DFT results

r2SCAN meta-GGA gives Sn3Ge2 in P4/mbm (+1% uniaxial strain along [110]) a unit cell dimension a of 7.983 Å, a lattice parameter c of 3.772 Å, a crystallographic density D_x of 6.928 g/cm3, a mean NN distance of 3.002 Å, a shortest center-to-vertex distance in the Ge coordination polyhedron of 2.992 Å and a strain averaged over the two transverse directions of -0.375 %.
GGA-PBE predicts that ordered Sn0.75Si0.25 in P3m1, #156 has a unit cell dimension a of 4.475 Å, a lattice parameter c of 22.20 Å, a crystallographic density D_x of 4.971 g/cm3, a mean NN distance of 2.707 Å, a shortest center-to-vertex distance in the Si coordination polyhedron of 2.636 Å and a maximum first-shell bond length around silicon of 2.706 Å.
GGA-PBE gives PbSn in F-43m a unit cell dimension a of 6.864 Å, a crystallographic density D_x of 6.694 g/cm3 and a mean NN distance of 2.972 Å.
DFT-LDA gives TaSiC2 in P3m1, #156 (-1.5% uniaxial strain parallel to [11-20]) a unit cell dimension a of 3.179 Å, a lattice parameter c of 16.44 Å, a crystallographic density D_x of 8.143 g/cm3, a mean NN distance of 1.944 Å, a shortest center-to-vertex distance in the Ta coordination polyhedron of 2.021 Å and a maximum first-shell bond length around tantalum of 2.140 Å.
GGA-PBE gives GeSi3 in R3m a unit cell dimension a of 3.919 Å, a lattice parameter c of 19.20 Å, a crystallographic density D_x of 3.061 g/cm3 and a mean NN distance of 2.384 Å.
DFT-LDA predicts that alpha-tungsten(VI) oxide in P4/nmm, #129 (under biaxial strain of +0.8% in the (001) plane) has a unit cell dimension a of 5.348 Å, a lattice parameter c of 3.854 Å, a crystallographic density D_x of 6.985 g/cm3, a mean NN distance of 1.839 Å, a shortest center-to-vertex distance in the W coordination polyhedron of 1.777 Å and a maximum first-shell bond length around tungsten of 2.078 Å. In experiments on unstrained WO3 (P4/nmm), a = 5.303, c = 3.935 Å (diffraction). In experiments on unstrained WO3 (monoclinic, P21/c), the density is 7.2 g/cm³.
PBE+D3(BJ) gives berndtite (tin(IV) sulfide) in P-3m1, #164 (-1% uniaxial strain parallel to [1-100]) a unit cell dimension a of 3.642 Å, a lattice parameter c of 5.819 Å, a crystallographic density D_x of 4.514 g/cm3, a mean NN distance of 2.570 Å, a shortest center-to-vertex distance in the Sn coordination polyhedron of 2.570 Å and a maximum first-shell bond length around tin of 2.583 Å. Experiment gives unstrained SnS2 (hP3, P-3m1) a = 3.64 Å. Experiment gives unstrained SnS2 (hexagonal, P-3m1) a density of 4.5 g/cm³.
r2SCAN meta-GGA predicts that ZrGeSi in P2 (at 8 GPa) has a unit cell dimension a of 5.080 Å, a lattice parameter b of 8.625 Å, a lattice parameter c of 5.147 Å, a crystallographic density D_x of 6.497 g/cm3 and a mean NN distance of 2.653 Å.
GGA-PBE gives PtCu3Sn4 in P2/m (-1% biaxial strain in the (010) plane) a unit cell dimension a of 5.167 Å, a lattice parameter b of 4.270 Å, a lattice parameter c of 7.119 Å, a crystallographic density D_x of 9.097 g/cm3, a mean NN distance of 2.649 Å and a shortest center-to-vertex distance in the Sn coordination polyhedron of 2.710 Å.
GGA-PBE gives PtPdNi2Si4 in Pm, #6 (+1.5% uniaxial strain parallel to [010]) a unit cell dimension a of 5.391 Å, a lattice parameter b of 3.514 Å, a lattice parameter c of 5.845 Å, a crystallographic density D_x of 7.966 g/cm3, a mean NN distance of 2.364 Å and a shortest center-to-vertex distance in the Pd coordination polyhedron of 2.357 Å.
GGA-PBE predicts that orthorhombic tridymite (silicon dioxide) in C2221, #20 (-2.4% uniaxial strain parallel to [100]) has a unit cell dimension a of 4.927 Å, a lattice parameter b of 8.935 Å, a lattice parameter c of 8.312 Å, a crystallographic density D_x of 2.181 g/cm3, a mean NN distance of 1.621 Å and a shortest center-to-vertex distance in the Si coordination polyhedron of 1.616 Å. In experiments on SiO2 (C2221), a = 5.034, b = 8.755, c = 8.212 Å (diffraction, on the paper's own axes). In experiments on unstrained SiO2 (α-tridymite, C2221), the density is 2.26 g/cm³ (natural mineral).
r2SCAN meta-GGA predicts that B20 CoSi in P213 (at 12 GPa) has a unit cell dimension a of 4.320 Å, a crystallographic density D_x of 7.171 g/cm3, a mean NN distance of 2.265 Å, a shortest center-to-vertex distance in the Si coordination polyhedron of 2.265 Å, a maximum first-shell bond length around silicon of 2.672 Å and a volume change of -4.277 %. When CoSi (FeSi type (B20), P213) at ambient pressure is measured, a = 4.447 Å (X-ray diffraction). When CoSi (cubic, P213) at ambient pressure is measured, the density is 6.6 g/cm³.
r2SCAN meta-GGA predicts that K2TiMoO6 in P4/mmm (at 5 GPa) has a unit cell dimension a of 3.876 Å, a lattice parameter c of 7.824 Å, a crystallographic density D_x of 4.493 g/cm3, a mean NN distance of 2.067 Å, a shortest center-to-vertex distance in the O coordination polyhedron of 1.861 Å and a maximum first-shell bond length around oxygen of 2.051 Å.
GGA-PBEsol gives ordered Ta0.25Nb0.75N in Pmm2, #25 (under biaxial strain of +3% in the (001) plane) a unit cell dimension a of 3.021 Å, a lattice parameter b of 5.894 Å, a lattice parameter c of 4.994 Å, a crystallographic density D_x of 9.631 g/cm3, a mean NN distance of 2.225 Å and a shortest center-to-vertex distance in the Ta coordination polyhedron of 2.216 Å.
r2SCAN meta-GGA predicts that In5GaSb6 in C2/m has a unit cell dimension a of 13.33 Å, a lattice parameter b of 6.072 Å, a lattice parameter c of 8.622 Å, a crystallographic density D_x of 6.915 g/cm3, a mean NN distance of 2.962 Å and a conventional-cell β of 108.9 degrees.
r2SCAN meta-GGA gives Ba3Ca3GaBiO2 in P-4m2 a unit cell dimension a of 5.143 Å, a lattice parameter c of 10.24 Å, a crystallographic density D_x of 5.167 g/cm3 and a mean NN distance of 2.709 Å.